C40 NbSi₂ (space group P6₂22, No. 180), (0001) facet, 6.6 Å film; r²SCAN+rVV10; work function 4.15 eV [lab value: NbSi2 (P6222): work function = 4.34 eV]
Nb₂FeO₆ (space group C2/m, No. 12), (001) facet, 11.9 Å film; HSE06; surface energy 0.95 J/m2
Zn2In2O5 (space group R3m), (11-20) surface, 5.2 Å film; HSE06; ionization potential 6.30 eV
ordered In₀.₅Al₀.₅S (space group C2, No. 5), (100) facet, 20.0 Å film; HSEsol (remark: doubtful: it includes the strain energy of another functional's geometry); surface energy 0.03 J/m2
NiPt₃Fe₄ (space group P4/mmm, No. 123), (110) facet, 5.6 Å film; SOGGA; magnetic moment 1.75 μB/atom
SnVS₂Se₂ (space group P3̄m1, No. 164), tin-site antimony, 1 in 4; rev-vdW-DF2; substitution energy 0.98 eV
CrZrTaC3 (space group Imm2); HSE06 (remark: doubtful: it includes the strain energy of another functional's geometry); formation energy -0.49 eV/atom
Co₇Mn₂Nb₃ (space group C2/m, No. 12); optPBE-vdW; density of states within about 0.4 eV of the Fermi level 1.422 states/eV per atom; spin polarisation near the Fermi level -10.08 %; largest spin moment on one atom 2.188 μB
Ru₂MnAs (space group Fm3̄m, No. 225); PBEsol; bulk modulus 244 GPa
Pb4SnS5 (space group C2/m), As substituting for S (next to 5 Pb and 1 Sn), 1 in 15; HSE06 (remark: doubtful); computed widest gap near the Fermi level 0.286 eV [lab value: undoped Pb0.8Sn0.2S (alloy, Pnma): band gap = 1.22 eV (295 K, diffuse reflectance)]
Nowotny–Juza ZnLiAs, (110) facet, 16.6 Å film; r²SCAN+D3(BJ); surface energy 0.80 J/m2
RhMo₂Ta₃ (space group P4/mmm, No. 123), molybdenum-site tungsten, 1 in 8; r²SCAN; density of states within about 0.4 eV of the Fermi level 0.607 states/eV per atom
BaAuBiSe3 (space group P21/m); r²SCAN (remark: doubtful: it includes the strain energy of another functional's geometry); formation energy -0.94 eV/atom
CdNa₂Br₄ (space group Cmmm, No. 65); LDA; formation energy -1.52 eV/atom
Mg6ZnGa (space group Amm2), In substituting for Ga, 1 in 8; BLYP; density of states within about 0.4 eV of the Fermi level 0.380 states/eV per atom
ordered Cd₀.₂Hg₀.₈S (space group Cm, No. 8); HSE06; formation energy -0.35 eV/atom